DFT results

We ran vdW-DF-C09 on Na2CaGeCl6 (R3) (under biaxial strain of -1.5% in the (0001) plane) and found that its V/N is 24.7 Å³ per atom. When BaSr2Ca3Mg6 (C2/m) is calculated with HISS+SOC, the V/N is 35.6 Å³ per atom. In the lab, MgS (Fm-3m) shows a volume of 17.61 Å³/atom (diffraction). When MgS (P4/nmm) is calculated with HSE06+D3, the V/N is 20.4 Å³ per atom. When MgBeGe2P4 (I-4) (under biaxial strain of -1.2% in the (001) plane) is calculated with DFT (r2SCAN), the V/N is 19.5 Å³ per atom. When Li2H4O2BrI (Pmm2) (-0.5% uniaxial deformation along [001]) is calculated with SevenNet-0+D3(BJ) (machine-learned potential), the V/N is 13.5 Å³ per atom. When BaSr2CaTe4 (P2/m) is calculated with PET-MAD-S 1.6+D3(BJ) (machine-learned potential), the V/N is 37.1 Å³ per atom. Experiment gives ScVO4 (I41/amd) at ambient pressure a volume of 11.79 Å³/atom (296 K, diffraction). When zircon-type ScVO4 (I4_1/amd) (under an applied pressure of 6 GPa) is calculated with MACE-MPA-0 (machine-learned potential), the V/N is 11.8 Å³ per atom. We ran PET-MAD-S 1.6 (machine-learned potential) on Ca2MgS3 (P-3m1) and found that its V/N is 21.2 Å³ per atom. When CoNiB2 (Amm2) is calculated with hybrid DFT (HSE06), the V/N is 7.6 Å³ per atom. We ran DFT-PBEsol on SrAgGe3 (I4mm) and found that its V/N is 21.4 Å³ per atom. When Cd2MgS3 (P63mc) is calculated with PET-MAD-S 1.6 (machine-learned potential), the V/N is 24.5 Å³ per atom. When TiPt3S8 (P-3m1) is calculated with rVV10, the V/N is 19.5 Å³ per atom. We ran DFT (r2SCAN) on TiGe (P4/mmm) and found that its V/N is 15.7 Å³ per atom. We ran EAM (force field) on Ni2Cu2Al (I4/mmm) (under biaxial strain of +2% in the (001) plane) and found that its V/N is 12.8 Å³ per atom. When TaNbAsSb (Imm2) is calculated with DFT-PBEsol, the V/N is 18.9 Å³ per atom. When MgYNS (P4/mmm) is calculated with DFT (r2SCAN), the V/N is 16.4 Å³ per atom.